Computed values

Compound, Space group, experimental value, Method, E_form [eV/atom]
Ba2Si (barium silicide), "P-62m, no. 189", "Ba2Si (Pnma): formation enthalpy -107 kJ/mol (powder, Knudsen effusion vapour pressures)", r2SCAN, -0.41
intermetallic V2Fe3, "I4/mmm, no. 139", -, r2SCAN, -0.10
CsNbNiSe3, P21/m, -, r2SCAN+rVV10, -1.01
CsPbInF6 (cesium lead indium fluoride), "Imma, no. 74", -, r2SCAN, -2.78
intermetallic ScTi5In6, "Immm, no. 71", -, r2SCAN, -0.32
Sm3Bi7, Immm, -, r2SCAN+rVV10, -0.69
Ta7Nb5, Immm, -, r2SCAN, 0.00
KNaTeO4, "P21/m, no. 11", -, r2SCAN, -1.46
K3Ta3Si2O13, "P-62m, no. 189", -, r2SCAN, -2.98
intermetallic Ba8PtAg2Au, "P2/m, no. 10", -, r2SCAN, -0.40
In2PaBr4Cl2, "C2/m, no. 12", -, r2SCAN+rVV10, -1.42
CsCuAlF6 (cesium copper aluminum fluoride), "Imma, no. 74", -, r2SCAN, -3.07
Ba5SiO4Cl6, "C2/c, no. 15", -, r2SCAN, -3.10
Sc2MoIr5B2 (scandium molybdenum iridium boride), "P4/mbm, no. 127", -, r2SCAN, -0.71
Nb2Mn4Al3C3 (niobium manganese aluminum carbide), "C2/c, no. 15", -, r2SCAN, -0.34
intermetallic Sc2HfCo3, "P4/mmm, no. 123", -, r2SCAN, -0.36
Mg3Fe2O5, P-1, -, r2SCAN+U, -2.39
intermetallic Y5Co2Ag2, "P-1, no. 2", -, r2SCAN, -0.14
Ca2CuO2I2, "I4/mmm, no. 139", -, r2SCAN+rVV10, -1.98
intermetallic Y2ScCu3, "P4/mmm, no. 123", -, r2SCAN, -0.23
RbCrP2O7, P21/c, -, r2SCAN+U, -2.56
CsSeS, P-1, -, r2SCAN+rVV10, -0.82
TlBa6Te2I3, "C2/m, no. 12", -, r2SCAN+rVV10, -1.61
La4Rh7Sb6, Im-3m, -, r2SCAN, -0.92
intermetallic ScTi2, "Cmcm, no. 63", -, r2SCAN, 0.06
Mo4GaSiC2, "P-6m2, no. 187", -, r2SCAN, -0.12
Ag9Si2O8(NO3), "P1, no. 1", -, r2SCAN, -0.93
CsBaScBr6 (cesium barium scandium bromide), "P-31c, no. 163", -, r2SCAN+rVV10, -2.12
Cs2TlCu2Cl7, I4/mmm, -, r2SCAN+rVV10, -1.40
TmWO4Br, "P-1, no. 2", -, r2SCAN, -2.76
GeVO4, "I41md, no. 109", -, r2SCAN+U, -2.20
Eu2Cu5Al5, Pmmm, -, r2SCAN, -0.37